In the lab, unstrained AlTi3 (P63/mmc) shows a volume of 16.72 Å³/atom (300 K, diffraction). We ran EAM (force field) on AlTi3 (P63/mmc) (-1.2% biaxial strain parallel to (10-10)) and found that its V/N is 17.0 A^3/atom.
Experimentally, Zr3O (R-3c) has a volume of 17.83 Å³/atom (diffraction). When Zr3O (R-3c) is calculated with PBEsol, the V/N is 17.4 A^3/atom.